First-principles data

r2SCAN+rVV10 run on hexagonal CrNbS4 in #187, -1.2% isotropic strain within the (0001) plane (remark: doubtful) finished: DOS within ~0.2 eV of EF = 0.410 states/eV per atom, strain energy Es = 4.147 meV atom⁻¹, mean biaxial stress (tension positive) = -3.170 GPa
PBE run on monoclinic HfTi3O8 in #8, (001)-plane biaxial strain: +3.6%, cell clamped out of plane finished: CBM effective mass = 0.91 m_0
HSE06 run on monoclinic Mn2SSe in #12 finished: total magnetic moment per atom = 0.00 μB/atom
PBE run on orthorhombic CrAsP4 in #33 finished: average volume per atom = 16.3 Å3/atom
PBEsol run on cubic Ba3NP in #221 (remark: doubtful) finished: ΔEf = -0.62 eV/atom
PBEsol run on Sc5In2N7 in C2/m finished: shortest Sc–X distance (X in the first shell) = 2.204 Å, longest Sc–neighbour distance in the first coordination sphere = 2.269 Å
PBE run on gallium(II) telluride (GaTe), nanosheet finished: mean nearest-neighbor separation = 2.589 Å, separation of the outermost nuclei along the surface normal = 5.025 Å, cell parameter a = 4.128 Å, mean bond length between the Te site and its 3 nearest neighbours = 2.703 Å
PBEsol run on antiperovskite Ca3PbO, at 1 GPa finished: average volume per atom = 21.8 Å3/atom; vs experiment: Ca3PbO (Pm-3m) at ambient pressure: volume = 22.77 Å³/atom (diffraction)
rigid-ion Morse (force field) run on rhombohedral Mg2SnGeO6 in #146, -1.6% uniaxial deformation along [1-100] finished: strain energy Es = 2.265 meV atom⁻¹, axial stress under uniaxial loading (tensile positive) = -4.276 GPa
LDA run on PbO in P4/nmm finished: average volume per atom = 19.4 Å3/atom; vs experiment: volume = 19.65 Å³/atom (30 K, diffraction)
PBEsol run on monoclinic InAl3PAs3 in #6, -2.4% axial strain along [001] at fixed cross-section finished: CBM effective mass = 0.27 m_0
PBEsol+D3 run on monoclinic GeSi3C6 in #8, (001)-plane biaxial strain: +2%, cell clamped out of plane finished: DOS within ~0.2 eV of EF = 0.162 states/eV per atom